Computed values

* GaNbO3 in C2/m: r²SCAN atomic volume 11.6 Å3/atom
* CdScCeH₇ in C2/m: r²SCAN+rVV10 atomic volume 9.8 Å3/atom
* chromium(II) sulfide in C2/c: r²SCAN atomic volume 16.7 Å3/atom [experiment: CrS (P63/mmc): volume 14.81 Å³/atom (diffraction)]
* HfCr₄Te₅ in P6̄m2: r²SCAN atomic volume 23.8 Å3/atom